DFT results

tetragonal perovskite lead titanium oxide
functional: HSE06
calculated minimum direct band gap: 3.907 eV

Sn2NF4I [Pmmm]
functional: PBE+D3(BJ)
electronic DOS in a window of about ±0.2 eV centered on the Fermi energy: 0.766 states/eV per atom

Sn5Si11 [Pm]
functional: r2SCAN
calculated electronic band gap: 0.00 eV

Mo2WN3 [P63/mmc]
functional: PET-OMat-S (machine-learned potential)
E_form: -0.42 eV per atom

TaNbCN [P3m1], +1% biaxial strain in the (0001) plane
functional: PBE
mean atomic volume: 11.1 Å3/atom

In3Au [P42/mnm]
functional: SevenNet-0 (machine-learned potential)
arithmetic mean of the Voigt and Reuss shear moduli: 3.95 GPa
E_Hill: 11.45 GPa
elastic stiffness coefficient c11: 47.58 GPa
elastic stiffness coefficient c12: 42.12 GPa
elastic stiffness coefficient c13: 35.27 GPa
elastic stiffness coefficient c33: 36.66 GPa

TaNb2TiSi4 [Pmm2], +2% uniaxial strain along [100]
functional: PBEsol
a-axis length: 3.418 Å
unit-cell parameter b: 7.682 Å
c: 4.655 Å
crystal density: 7.160 g/cm^3
nearest-neighbor distance averaged over all atoms: 2.588 Å
minimum first-shell coordination distance d_min of Si: 2.560 Å

barium fluorogermanate [R-3m], +0.8% biaxial strain in the (0001) plane
functional: PBE
energy relative to the unstrained structure: 0.746 meV per atom
mean in-plane stress (negative in compression): 0.739 GPa

CoFePb2O6 [Fm-3m], at 8 GPa
functional: vdW-DF-cx
net magnetization: 0.44 Bohr magnetons per atom

BaGa2ZrO6 [P4/mmm]
functional: PBEsol
electron effective mass m*: 0.61 m0

In2SiF6 [Fm-3m]
functional: rev-vdW-DF2
remark: doubtful
hole eff. mass (directional harmonic avg.): 1.175 m0

merenskyite (palladium ditelluride), at 8 GPa
functional: r2SCAN
remark: without LO-TO splitting
maximum zone-center phonon frequency (no LO-TO splitting): 197 cm-1

Ga4TeSe3 [P3m1], -3% biaxial strain in the (0001) plane
functional: RPBE+D3
mean atomic volume: 25.8 Å3/atom

Ge7Si [P3m1]
functional: PBE
calculated electronic band gap: 0.15 eV

Ag4Zr3Ge2 [P-62m], -3% biaxial strain in the (0001) plane
functional: r2SCAN
calculated electronic band gap: 0.00 eV

In2GeHfO7 [Cm]
functional: PBEsol
mean atomic volume: 14.0 Å3/atom

ReMo3S5Se3 [P3m1], +0.8% biaxial strain in the (0001) plane
functional: PBE+D3(BJ)
a-axis length: 3.237 Å
c: 24.36 Å
crystal density: 6.548 g/cm^3
nearest-neighbor distance averaged over all atoms: 2.444 Å
minimum first-shell coordination distance d_min of Re: 2.389 Å
longest Re–X distance (X = first-shell neighbor): 2.390 Å

demicheleite-(Cl) (bismuth sulfide chloride) [Pnma]
functional: PET-MAD-S 1.6+D3(BJ) (machine-learned potential)
mean atomic volume: 25.8 Å3/atom
measured: volume = 25.79 Å³/atom (diffraction)

dinickel silicide [I4/mmm]
functional: SevenNet-0 (machine-learned potential)
remark: doubtful
E_form: -0.42 eV per atom
measured: Ni2Si (orthorhombic, Pnma): formation enthalpy = -0.493 eV/atom (298 K)

LiAgSe [P4/nmm], +1% biaxial strain in the (001) plane
functional: revTPSS
mean atomic volume: 17.7 Å3/atom

zincblende gallium(III) phosphide
functional: r2SCAN+D3(BJ)-ATM
static εr: 11.3
measured: static permittivity = 11.1 (zincblende, 298 K)

face-centered cubic platinum
functional: PBEsol
mean atomic volume: 15.0 Å3/atom
measured: volume = 15.08 Å³/atom (diffraction)

CuAuLi4Sb2 [R3m]
functional: PBEsol
elastic stiffness coefficient c44: 23.88 GPa

Zr6CN3 [R3]
functional: PBE
elastic stiffness coefficient c33: 349.2 GPa
elastic stiffness coefficient c44: 109.5 GPa

TiZrSi4 [C2/m]
functional: r2SCAN
E_form: -0.57 eV per atom

Pb2Pd [I4/mcm]
functional: optB86b-vdW
calculated electronic band gap: 0.00 eV
measured: band gap = 0 eV (C16, a metal, no gap)

RbYS2 [R-3m]
functional: PET-MAD-S 1.6 (machine-learned potential)
elastic stiffness coefficient c44: 27.15 GPa
VRH Poisson's ratio: 0.234
vL (polycrystal): 4.707 km/s
shear sound speed (polycrystalline): 2.774 km/s
ΘD (elastic): 303.4 K

cubic strontium titanium oxide [Pm-3m], +1.5% uniaxial strain along [001]
functional: rigid-ion Morse (force field)
mean atomic volume: 12.1 Å3/atom
measured: unstrained SrTiO3 (Pm-3m): volume = 11.91 Å³/atom (diffraction)

NaCl-type magnesium telluride
functional: PBE+D4
B0: 49 GPa

scandium orthoaluminate [R3c], +0.8% biaxial strain in the (0001) plane
functional: rigid-ion Morse (force field)
mean atomic volume: 10.1 Å3/atom
measured: unstrained ScAlO3 (Pnma): volume = 9.30 Å³/atom (diffraction)

Sc2Se2Te, sheet, +1.2% biaxial strain in its plane
functional: PBEsol
lowest Γ-point phonon frequency excluding acoustic modes (imaginary reported as negative): 59.31 cm-1

Al5HfCaSb5 [Cm], +0.5% biaxial strain in the (010) plane
functional: PBEsol
electronic DOS in a window of about ±0.4 eV centered on the Fermi energy: 0.431 states/eV per atom
energy relative to the unstrained structure: 0.185 meV per atom
mean in-plane stress (negative in compression): 0.364 GPa